Q: What does PET-OMAD-S (machine-learned potential) give for tetragonal Ta<sub>2</sub>ZrC<sub>3</sub> (I4/mmm, No. 139) (remark: without LO-TO splitting)?
A: The ω<sub>max</sub>(Γ) is 661 cm-1.

Q: What does GGA-PBEsol give for tetragonal TaTiWC<sub>3</sub> (I4mm, No. 107) (remark: without LO-TO splitting)?
A: The ω<sub>max</sub>(Γ) is 714 cm-1.

Task: estimate the GGA-PBEsol result for NiAs-type CoAs (remark: without LO-TO splitting).
Answer: ω<sub>max</sub>(Γ) 332 cm-1

Task: estimate the GGA-PBEsol result for cubic ReO<sub>3</sub> (at p = 15 GPa) (remark: without LO-TO splitting).
Answer: ω<sub>max</sub>(Γ) 825 cm-1

Q: What does GGA-PBEsol give for B2 ScAg (Pm-3m, No. 221) (remark: without LO-TO splitting)?
A: The ω<sub>max</sub>(Γ) is 168 cm-1.

Task: estimate the DFT-LDA result for rock-salt YSe (Fm-3m, No. 225) (remark: without LO-TO splitting).
Answer: ω<sub>max</sub>(Γ) 220 cm-1

Q: What does GGA-PBEsol give for rock-salt CaS (remark: without LO-TO splitting)?
A: The ω<sub>max</sub>(Γ) is 231 cm-1.
In experiments on it, the highest zone-centre phonon is 229 cm⁻¹ (single crystal, infrared reflection).

Q: What does GGA-PBEsol give for tetragonal TiMoC (I-4m2, No. 119) (remark: without LO-TO splitting)?
A: The ω<sub>max</sub>(Γ) is 771 cm-1.

Task: estimate the GGA-PBE result for B3 BeS (remark: without LO-TO splitting).
Answer: ω<sub>max</sub>(Γ) 557 cm-1

Q: What does PET-OMAD-S (machine-learned potential) give for Li2AuSn (F-43m) (remark: without LO-TO splitting)?
A: The ω<sub>max</sub>(Γ) is 344 cm-1.

Task: estimate the GGA-PBEsol result for Na3As-type Na<sub>3</sub>Sb ((0001) plane strained biaxially by +1%) (remark: without LO-TO splitting).
Answer: ω<sub>max</sub>(Γ) 203 cm-1

Task: estimate the GGA-PBEsol result for rhombohedral In<sub>2</sub>PN (R3m, No. 160) (remark: without LO-TO splitting).
Answer: ω<sub>max</sub>(Γ) 485 cm-1

Q: What does PET-MAD-S 1.6 (machine-learned potential) give for trigonal Hf2WCN2 (P3m1) (remark: without LO-TO splitting)?
A: The ω<sub>max</sub>(Γ) is 712 cm-1.

Task: estimate the GGA-PBEsol result for epsilon-TiH<sub>2</sub> (I4/mmm, No. 139) (at p = 9 GPa) (remark: without LO-TO splitting).
Answer: ω<sub>max</sub>(Γ) 1449 cm-1

Q: What does r²SCAN give for hexagonal NbMoAlC (P-6m2, No. 187) (remark: without LO-TO splitting)?
A: The ω<sub>max</sub>(Γ) is 634 cm-1.

Task: estimate the GGA-PBEsol result for trigonal YAlN<sub>2</sub> (P3m1, No. 156) (remark: without LO-TO splitting).
Answer: ω<sub>max</sub>(Γ) 707 cm-1

Q: What does GGA-PBE give for B2 TiRu (Pm-3m) (remark: without LO-TO splitting)?
A: The ω<sub>max</sub>(Γ) is 217 cm-1.

Task: estimate the DFT-LDA result for tetragonal BaPd<sub>2</sub>P<sub>2</sub> (I4/mmm, No. 139) (remark: without LO-TO splitting).
Answer: ω<sub>max</sub>(Γ) 276 cm-1

Task: estimate the GGA-PBEsol result for rutile PbO<sub>2</sub> (at p = 3 GPa) (remark: without LO-TO splitting).
Answer: ω<sub>max</sub>(Γ) 640 cm-1
Experimentally, PbO2 (P42/mnm) at ambient pressure has a highest zone-centre phonon of 653 cm⁻¹ (Raman).

Q: What does CHGNet 0.3.0 (machine-learned potential) give for rhombohedral ordered Ga<sub>0.5</sub>In<sub>0.5</sub>N (R3m, No. 160) (remark: without LO-TO splitting)?
A: The ω<sub>max</sub>(Γ) is 563 cm-1.

Task: estimate the GGA-PBEsol result for rock-salt CaO ([111] axis strained uniaxially by -0.8%) (remark: without LO-TO splitting).
Answer: ω<sub>max</sub>(Γ) 280 cm-1
Measurements on unstrained CaO (Fm-3m) find a highest zone-centre phonon of 295 cm⁻¹ (infrared dielectric response).

Q: What does SevenNet-l3i5 (machine-learned potential) give for trigonal TiW<sub>3</sub>Al<sub>2</sub>C<sub>2</sub> (P3m1, No. 156) (remark: without LO-TO splitting)?
A: The ω<sub>max</sub>(Γ) is 634 cm-1.

Q: What does GGA-PBEsol give for zinc-blende GaP ((001) plane strained biaxially by -2.25%) (remark: without LO-TO splitting)?
A: The ω<sub>max</sub>(Γ) is 369 cm-1.
Experiment gives unstrained GaP (zinc blende, F-43m) a highest zone-centre phonon of 367.3 cm⁻¹ (300 K, Raman scattering).

Task: estimate the DFT-LDA result for VO (Pm-3m) (remark: without LO-TO splitting).
Answer: ω<sub>max</sub>(Γ) 588 cm-1